First-principles data

formula & symmetry & expt. & method & formation energy [eV per atom] \\
\hline
Ti3Ta5V16 & P-43m & - & r2SCAN meta-GGA & -0.03 \\
tetragonal Au$_{6}$TeS$_{2}$ & P4$_{2}$/nnm, #134 & - & HSEsol & -0.01 \\
hexagonal potassium sulfide (K$_{2}$S) & P6$_{3}$/mmc, #194 & K2S (Fm-3m): formation enthalpy -91 kcal/mol (298 K) & r2SCAN+rVV10 & -1.23 \\
rhombohedral rubidium lanthanum oxide (RbLaO$_{2}$) & R$\bar{3}$m, #166 & - & DFT (PBE) & -2.59 \\
orthorhombic molybdenum technetium bromide (MoTcBr$_{7}$) & Amm2, #38 & - & r2SCAN+rVV10 & -0.59 \\
monoclinic SrP$_{2}$N$_{4}$ & C2, #5 & - & r2SCAN meta-GGA & -1.02 \\
hexagonal Ru-Ga compound RuGa$_{2}$ & P6$_{2}$22, #180 & RuGa2 (Fddd): formation enthalpy -123 kJ/mol (powder, high-temperature direct synthesis calorimetry) & DFT (PBE) & -0.37 \\
monoclinic barium selenide (BaSe$_{2}$) & C2/c, #15 & - & r2SCAN meta-GGA & -1.63 \\